Computed values

formula & symmetry & system & theory & remark & theoretical band gap [eV] & experiment \\
\hline
Mg₂Cd₅Se₂Te₅ & R3m, #160 & - & MS0 & - & 0.8 & - \\
GaSiO₃ & P-31m, #162 & strained +1.5% in shear between [1-100] and [0001] & QSGW & - & 7.3 & - \\
In & I4/mmm & +3% uniaxial strain along [001] & PBEsol+D3 & - & 0.0 & unstrained In (I4/mmm): band gap = 0 eV (a metal, no gap) \\
Ag₃Pt₃NiSn intermetallic & Amm2, #38 & - & r²SCAN & - & 0.0 & - \\
hafnon (HfSiO₄) & - & uniaxially strained by -0.5% along [001] & GLLB-SC & - & 8.8 & unstrained HfSiO4 (amorphous): band gap = 6.0 eV \\
Cu₂ZnSnS₂Se₂ & P1, #1 & - & HSE & - & 0.9 & - \\
calcium tin selenide (Ca₃SnSe₄) & P4/mmm, #123 & - & GGA-PBEsol & - & 0.3 & - \\
V₆C₃P & R3, #146 & - & HSE & - & 0.0 & - \\
Ru₆Al₄CuNi intermetallic & P3m1, #156 & in the unit cell of Ru₆Co₄CuNi & HSE & - & 0.0 & - \\
Ca2Au2Ga3Al & Cm & - & SCAN & - & 0.0 & - \\
rubidium zinc chloride (RbZn₂Cl₅) & C2, #5 & - & GGA-PBEsol & - & 4.2 & - \\
Rb₂PuO₂Cl₄ & C2/m, #12 & +1.6% (001) biaxial strain & HSE & - & 2.9 & - \\
In₃Al₂P₂N₂As & Pm, #6 & uniaxially strained by +3% along [001] & SG4 & - & 0.0 & - \\
Ag₂CuAsSe₄ & Ama2, #40 & - & HSE & - & 0.0 & - \\
K₃SeO₄F & I4/mcm, #140 & strained +0.75% in shear between [100] and [001] & PBE0@PBE & - & 6.9 & - \\
YCo intermetallic & Cmcm, #63 & uniaxially strained by -2% along [100] & DFT-LDA & - & 0.0 & - \\
SnSi₄Ge₅ & Imm2, #44 & strained +6.75% in shear between [100] and [001] & r2SCAN0 & doubtful & 1.1 & - \\
Ga₃Al₃Sb₂PAs₃ & Cm, #8 & uniaxially strained by -1.5% along [100] & PBEsol0 & - & 2.0 & - \\
C₆H₈O₄ & P1, #1 & at a pressure of 3 GPa & DD-r2SCANH & doubtful: the cell's symmetry or starting geometry may have kept it from a lower structure & 6.6 & - \\
Pb₂GeO₄ & Pnma, #62 & - & GGA-PBEsol & - & 2.7 & - \\
CaSc2Te4 & I422 & - & B1WC & - & 1.6 & - \\
CoNi & R-3m & at 9 GPa & vdW-DF2 & - & 0.0 & - \\
MgGeO₃ & P2₁/m, #11 & at a pressure of 1 GPa & DD-RSH-CAM & - & 7.4 & MgGeO3 (Pbca) at ambient pressure: optical gap = 5.68 eV (polycrystal, 295 K, diffuse reflectance) \\
Sr2TiOsO6 & Fm-3m & - & HSE & - & 0.0 & - \\